When the point defect Se_Mo⁰ (next to 6 Se) in orthorhombic Mo2Se3Te (Pmn2_1) (supercell of 24 atoms) is calculated with PBE+D3(BJ), the mean radial displacement of the defect's first coordination shell (positive outward) is 0.199 angstrom and the maximum change in position of a host atom is 0.568 angstrom.
When the (11-20) face of wurtzite beryllium telluride (P6_3mc) (16.0 Å thin film) is calculated with r2SCAN, the CBM depth below vacuum is 2.89 eV.
When the (110) face of cubic ScTaRu2 (Fm-3m) (6.7 Å thin film) is calculated with r2SCAN+SOC (remark: doubtful: it includes the strain energy of another functional's geometry), the surface energy γ is 2.58 J/m².
We ran PET-OMat-S (machine-learned potential) on the (11-20) surface of Ga2PSb (R-3m) (7.4 Å film) and found that its surface energy γ is 0.43 J/m².
We ran PET-OMAD-S (machine-learned potential) on the (0001) face of phenacite-type germanium nitride (6.2 Å thin film) and found that its surface energy γ is 2.03 J/m².
When the (10-10) surface of Ni2P (P-62m) (10.1 Å film) is calculated with LDA, the WF is 5.13 eV.
When monoclinic Cd2ZnHgSe4 (Pc) is calculated with PBE, the formation energy from the elements is -0.53 eV per atom.
When monoclinic BaSrTiPbO6 (Cm) is calculated with PBEsol, the density is 7.024 g cm⁻³, the mean NN distance is 2.110 angstrom, the cell parameter a is 9.969 angstrom, the unit cell dimension b is 5.772 angstrom, the unit cell dimension c is 5.803 angstrom and the β angle of the conventional unit cell is 125.4 degrees.
When cubic Mg3ZnSe4 (Pm-3m) is calculated with PET-OMat-S (machine-learned potential), the elastic Debye temperature θ_D is 350.7 K.
When the point defect P_C in hexagonal Ba2Ag2CS (P-6m2) (1/4 substitution) is calculated with PBEsol, the cell parameter a is 4.329 angstrom, the unit cell dimension c is 8.783 angstrom, the mean dopant–neighbour distance over the 3 closest atoms is 2.682 angstrom and the ΔV/V (per-atom volumes) is 2.713 %.
We ran PBE0 on 2H-molybdenum disulfide (P6_3/mmc) and found that its calculated widest band gap in the vicinity of the Fermi level is 2.074 eV and its calculated HOMO-LUMO gap is 2.074 eV.
We ran LDA on a (10-10) film of cadmium selenide (thickness ≈ 11 Å, S substituted for the outermost Se) and found that its CBM depth below vacuum is 4.83 eV.
We ran PET-OMat-S (machine-learned potential) on the point defect Va_N⁰ (next to 3 Mo and 3 Ti) in hexagonal TiMo3N4 (P-6m2) (32-atom cell, chemical potentials of the pure elements) and found that its defect formation energy is 3.05 eV.
We ran r2SCAN on a neutral Ga vacancy in Cu3Ga (P63/mmc) (24-atom cell) (remark: doubtful) and found that its D(E) averaged from about 0.4 eV below to about 0.4 eV above E_F is 0.315 states/eV per atom.
When the point defect Cu_Y⁰ in CsCl-type YCu (supercell of 32 atoms, under yttrium-rich conditions) is calculated with PBEsol, the defect formation energy is 1.99 eV.
When a (100) film of HgIn2 (thickness ≈ 9 Å, Au substituted for the outermost Hg) is calculated with LDA, the calculated E_g is 0.00 eV.
We ran vdW-DF on the (010) face of orthorhombic Sc3InAlN5 (Imm2) (4.5 Å thin film) and found that its CBM depth below vacuum is 2.63 eV.
When orthorhombic hafnium digermanide (Cmcm) is calculated with PBEsol, the D(E) averaged from about 0.2 eV below to about 0.2 eV above E_F is 0.268 states/eV per atom.
When a sheet of BP (P63/mmc) (5 layers) is calculated with HSEsol, the calculated E_g is 0.30 eV. Experiment gives bulk BP (F-43m) a band gap of 2.0 eV (298 K).
We ran HSE06@PBE on monoclinic yttrium tantalate (P2_1) and found that its calculated widest band gap in the vicinity of the Fermi level is 5.044 eV and its calculated HOMO-LUMO gap is 5.044 eV. As measured, YTaO4 (P2/c) has an optical gap of 5.1 eV (at an unstated temperature, from absorption and luminescence, on a powder).
When the (10-10) face of hexagonal LiAg (P6_3/mmc) (10.2 Å thin film) is calculated with PW91, the WF is 3.15 eV.
We ran MACE-MPA-0 (machine-learned potential) on monoclinic In4GaTe5 (C2/m) and found that its isotropic shear modulus μ (Hill approximation) is 16.46 GPa, its aggregate Young's modulus Y (VRH) is 42.98 GPa, its Voigt-Reuss-Hill Poisson ratio ν_VRH is 0.306, its longitudinal sound speed in the polycrystalline material is 3.020 km s⁻¹, its S-wave velocity of the polycrystalline material is 1.597 km s⁻¹ and its elastic Debye temperature θ_D is 171.0 K.
When the (100) surface of GaAl5 (C2/m) (6.0 Å film) is calculated with PBE (remark: doubtful: it includes the strain energy of another functional's geometry), the surface energy γ is 0.99 J/m².
When the (11-20) surface of Nb2CN (P3m1) (6.6 Å film) is calculated with vdW-DF-C09 (remark: doubtful: it includes the strain energy of another functional's geometry), the surface energy γ is 1.93 J/m².
When the point defect Va_Ga⁰ (next to 4 P) in orthorhombic Ga2AlP2Sb (Imm2) (30-atom simulation cell, -2.25% equibiaxial strain parallel to (001), a {001} plane of the underlying tetragonal lattice) is calculated with PBEsol, the mean radial displacement of the defect's first coordination shell (positive outward) is -0.228 angstrom and the maximum change in position of a host atom is 0.237 angstrom.
We ran PBEsol on the (11-20) face of trigonal cadmium germanium nitride (P3m1) (9.8 Å thin film) and found that its surface energy γ is 0.67 J/m².
We ran rigid-ion Morse (force field) on orthorhombic TiGe2O6 (C222) (remark: doubtful: the cell and its end members may not have kept one structure) and found that its E_mix (ref. TiO2 and GeO2, both P6222) is 0.885 meV atom⁻¹.
When the point defect In_Sn in dolomite-type SrB2SnO6 (R-3) (1/4 substitution) is calculated with r2SCAN, the net spin magnetic moment per cell is 1 μB and the maximum atom-resolved spin moment is 0.061 μB.
We ran PBE+D3(BJ) on monoclinic CaH4CdO4 (P2/m) and found that its mean interlayer d-spacing is 4.699 angstrom.
We ran PBE on In2Al3GaN6 (Cm) (remark: doubtful) and found that its hole effective mass (harmonic mean over directions) is 0.535 m_0.
We ran HSE06 on the (11-20) face of wurtzite aluminum arsenide (P6_3mc) (10.0 Å thin film) and found that its calculated E_g is 2.22 eV. In the lab, bulk AlAs (F-43m) shows a band gap of 2.16 eV (approximate).
When the (11-20) surface of TaNbC2 (P-6m2) (3.7 Å film) is calculated with LDA, the mean NN distance is 2.042 angstrom, the vertical distance between the film's topmost and bottommost nuclei is 2.872 angstrom and the shortest interatomic distance is 1.986 angstrom.